{"formula": "cubic TaMo2", "sg": "No. 227", "xc": "optB88-vdW", "atomic volume [A^3/atom]": 17}
{"formula": "trigonal Hg3ZnS2Se2", "sg": "No. 156", "case": "uniaxial [1-100] strain of +0.5%", "xc": "DFT (PBEsol)", "atomic volume [A^3/atom]": 26}
{"formula": "monoclinic Ti2CN", "sg": "No. 12", "xc": "PET-OMAD-S (machine-learned potential)", "atomic volume [A^3/atom]": 10}
{"formula": "hexagonal TmZnIn", "sg": "No. 194", "xc": "DFT (PBEsol)", "atomic volume [A^3/atom]": 22}
{"formula": "cubic SbTe", "sg": "No. 225", "xc": "AM05", "atomic volume [A^3/atom]": 31}
{"formula": "Ta2Nb2TiN5", "sg": "P-6m2", "xc": "DFT (PBEsol)", "atomic volume [A^3/atom]": 10}
{"formula": "monoclinic Hg6Zn4Se2TeS7", "sg": "No. 6", "xc": "Stillinger-Weber (force field)", "atomic volume [A^3/atom]": 24}
{"formula": "monoclinic BaBiO3", "sg": "No. 12", "case": "uniaxial [001] strain of -1.5%", "experiment": "unstrained BaBiO3 (C2/m): volume = 16.51 Å³/atom (diffraction)", "xc": "HSE06 hybrid DFT", "atomic volume [A^3/atom]": 16}
{"formula": "cubic Ca3GeO5", "sg": "No. 215", "case": "(001)-plane biaxial strain: -1%", "xc": "rigid-ion Morse (force field)", "atomic volume [A^3/atom]": 15}
{"formula": "tetragonal HfCuSi2", "sg": "No. 129", "xc": "r2SCAN meta-GGA", "atomic volume [A^3/atom]": 15}
{"formula": "cubic In2Sn", "sg": "No. 225", "xc": "vdW-DF-cx", "atomic volume [A^3/atom]": 31}
{"formula": "orthorhombic Sr2SnO4", "sg": "No. 70", "xc": "SG4", "atomic volume [A^3/atom]": 17}
{"formula": "Sc4ZrAg", "sg": "P4/mmm", "xc": "r2SCAN meta-GGA", "atomic volume [A^3/atom]": 23}
{"formula": "Mg2ZnSb2", "sg": "P3m1", "xc": "PET-MAD-S 1.6 (machine-learned potential)", "atomic volume [A^3/atom]": 25}
{"formula": "rhombohedral Rh4Fe", "sg": "No. 166", "xc": "PET-OMat-S (machine-learned potential)", "atomic volume [A^3/atom]": 14}
{"formula": "orthorhombic Bi2Se3", "case": "(001)-plane biaxial strain: +0.75%", "experiment": "unstrained Bi2Se3 (Pnma): volume = 28.11 Å³/atom (diffraction)", "xc": "GFN1-xTB (tight binding)", "remark": "doubtful: it relaxed to a cell whose proportions differ from the given one's by over 8%", "atomic volume [A^3/atom]": 25}
{"formula": "Na3GaI4", "sg": "I4/mmm", "case": "-3% uniaxial strain along [110]", "xc": "PET-OMat-S (machine-learned potential)", "atomic volume [A^3/atom]": 35}
{"formula": "Ga2SeS", "sg": "Cm", "case": "-2% uniaxial strain along [100]", "xc": "rev-vdW-DF2", "remark": "doubtful: it relaxed to a cell whose proportions differ from the given one's by over 8%", "atomic volume [A^3/atom]": 24}
{"formula": "rhombohedral ordered AlP0.8As0.2", "sg": "No. 166", "xc": "DFT (PBEsol)", "atomic volume [A^3/atom]": 16}
{"formula": "Cr3Si-type Mo3Al", "case": "uniaxial [111] strain of +1%", "xc": "r2SCAN meta-GGA", "atomic volume [A^3/atom]": 15}
{"formula": "orthorhombic Rh2Cu3Pt3", "sg": "No. 21", "xc": "DFT (PBEsol)", "atomic volume [A^3/atom]": 13}
{"formula": "rhombohedral GeBi2Te4", "sg": "No. 166", "case": "(10-10)-plane biaxial strain: -1%", "experiment": "unstrained GeBi2Te4 (R-3m): volume = 29.61 Å³/atom (diffraction)", "xc": "vdW-DF-C09", "atomic volume [A^3/atom]": 31}
{"formula": "B2 CoGa", "sg": "Pm-3m", "case": "+1.5% biaxial strain in the (111) plane", "experiment": "unstrained CoGa (Pm-3m): volume = 11.92 Å³/atom (diffraction)", "xc": "r2SCAN meta-GGA", "atomic volume [A^3/atom]": 12}
{"formula": "rhombohedral PtSc2SnO6", "sg": "No. 146", "xc": "HSE06 hybrid DFT", "atomic volume [A^3/atom]": 12}